Calculated properties

| formula | symmetry | case | functional | remark | top zone-centre optical mode [cm-1] | lab value |
|---|---|---|---|---|---|---|
| C8H12O4 | No. 2 | - | rVV10 | without LO-TO splitting | 3468 | - |
| elemental chlorine | No. 64 | at 1.5 GPa | r²SCAN+D3(BJ) | without LO-TO splitting | 498 | Cl (Cmce) at ambient pressure: highest zone-centre phonon 540 cm⁻¹ (15 K, Raman spectroscopy) |
| Fe2SnSi | No. 123 | - | PBEsol | without LO-TO splitting | 383 | - |
| KNa5As2 | No. 71 | - | BEEF-vdW | without LO-TO splitting | 266 | - |
| HfMnCoSn | No. 216 | - | HSE06 | without LO-TO splitting | 269 | - |
| CdAl2B6 | P6/mmm | - | PBEsol | without LO-TO splitting | 919 | - |
| CdGaSbSe | No. 160 | - | vdW-DF2 | without LO-TO splitting | 188 | - |
| NbCu4 | No. 87 | - | HSE06 | without LO-TO splitting | 238 | - |
| WCu8 | I4/mmm | - | PBEsol | without LO-TO splitting | 272 | - |
| Mg4LaAl3 | No. 123 | - | HSE06 | without LO-TO splitting | 401 | - |
| CaReSb2 | No. 129 | - | PET-OMat-S (machine-learned potential) | without LO-TO splitting | 206 | - |
| WRh2 | No. 139 | - | PBEsol | without LO-TO splitting | 231 | - |